We ran DFT (LDA) on BeCu$_2$SiS$_4$ in No. 38 (remark: doubtful: the gap is so narrow that the bands may be crossed or inverted) and found that its calculated bandgap energy is 0.09 eV. When MoWB4 in R3m (1 + 1 superlattice) is calculated with DFT-r2SCAN, the calculated bandgap energy is 0.00 eV. When TaNbPd6 in P21/m (2 + 2 superlattice) is calculated with DFT-PBEsol, the calculated bandgap energy is 0.00 eV. We ran PBEsol+DMFT on MnCuCo4Sn2 in P4/mmm (SL with (m, n) = (2, 2)) and found that its calculated bandgap energy is 0.00 eV. We ran SCAN+rVV10 on MoTeSeF in No. 10 (1 + 1 superlattice) and found that its calculated bandgap energy is 0.00 eV. When FeNi2W in P4/mmm is calculated with DFT (LDA), the calculated bandgap energy is 0.00 eV. We ran r2SCAN+SOC on Y4GePTe2 in Cmmm and found that its calculated bandgap energy is 0.00 eV. We ran TASK on CdHgMg$_4$S$_2$Te$_3$Se in No. 8 (1 + 1 superlattice) (remark: doubtful: the cells may differ in a second way, such as a distortion that only some of them made, so their differences needn't come from the stated change) and found that its calculated bandgap energy is 1.91 eV. When Cd$_2$In$_2$BiSbSe$_2$ in No. 6 (1 + 1 superlattice) is calculated with DFT (LDA), the calculated bandgap energy is 0.00 eV. We ran DFT-HSE06 on perovskite potassium metatantalate and found that its calculated bandgap energy is 3.59 eV. When it is measured, the band gap is 3.4 eV. We ran vdW-DF3-opt1 on a sheet of PbZnSeTe (two layers, turned 180°, Se over a hollow) and found that its calculated bandgap energy is 0.90 eV. We ran DFT-HSE06 on Hg2ZnCdS4 in Cm (1 + 1 superlattice) and found that its calculated bandgap energy is 1.36 eV. When AgAuAl$_2$S$_4$ in No. 156 (1 + 1 superlattice) is calculated with DSH, the calculated bandgap energy is 2.67 eV. We ran revPBE0 on Sr4CaCdN2Bi2 in P4/mmm (1 + 1 superlattice) (remark: doubtful: the run may have ended in a false, metastable or unconverged electronic or spin state) and found that its calculated bandgap energy is 0.21 eV. We ran DFT-HSE06 on Ca$_2$Ni$_3$CuGe$_2$ in No. 156 and found that its calculated bandgap energy is 0.00 eV. We ran DFT-r2SCAN on ordered FeCo$_2$Al$_{0.5}$Ga$_{0.5}$ in No. 129 (2 + 2 superlattice) and found that its calculated bandgap energy is 0.00 eV. We ran PBEsol+SOC on FePtAuCu in I-4m2 and found that its calculated bandgap energy is 0.00 eV. We ran DFT-HSE06 on ordered Cr$_2$As$_{0.5}$P$_{0.5}$ in No. 129 (2 + 2 superlattice) (remark: not the ground state) and found that its calculated bandgap energy is 0.00 eV. We ran TPSSh on yttrium selenide fluoride in No. 12 and found that its calculated bandgap energy is 3.20 eV. We ran DFT-r2SCAN on ordered TiNiSi$_{0.5}$Ge$_{0.5}$ in No. 26 (4 + 4 superlattice) and found that its calculated bandgap energy is 0.00 eV. When CuPdAu$_2$Ni$_2$Sn$_4$ in No. 156 (1 + 1 superlattice) is calculated with LAK, the calculated bandgap energy is 0.00 eV. We ran SG4 on NiGe2 in Pnnm and found that its calculated bandgap energy is 0.00 eV. We ran r2SCAN50 on monoclinic Cu$_2$SiS$_3$ and found that its calculated bandgap energy is 5.20 eV. Experiment gives it a band gap of 2.56 eV (powder). We ran GW (G0W0 from PBE) on ordered Sn$_{0.5}$Ge$_{0.5}$O$_2$ in No. 119 (1 + 1 superlattice) and found that its calculated bandgap energy is 3.02 eV. We ran PBEsol+DMFT on NbPd$_2$ in No. 71 and found that its calculated bandgap energy is 0.00 eV. We ran DFT-HSE06 on post-perovskite sodium trifluorozincate and found that its calculated bandgap energy is 6.63 eV. When MnCoPt$_2$ in No. 123 is calculated with DFT-HSE06 (remark: not the ground state), the calculated bandgap energy is 0.00 eV. We ran rev-vdW-DF2 on ordered Hf$_{0.5}$Ti$_{0.5}$Br$_{1.5}$Cl$_{1.5}$ in No. 157 (1 + 1 superlattice) and found that its calculated bandgap energy is 0.00 eV. When Zr2Co2Pd in Immm is calculated with DFT-PBEsol, the calculated bandgap energy is 0.00 eV. We ran DFT-HSE06 on V$_2$CoNiSi$_2$ in No. 164 (2 + 2 superlattice) and found that its calculated bandgap energy is 0.00 eV. When a nanosheet of SnZnS$_2$ (two layers, turned 180°, S over S) is calculated with TASK, the calculated bandgap energy is 0.00 eV. We ran revPBE0 on ordered Sn$_{0.125}$Ge$_{0.125}$Si$_{0.75}$ in No. 17 (2 + 2 superlattice) and found that its calculated bandgap energy is 1.63 eV.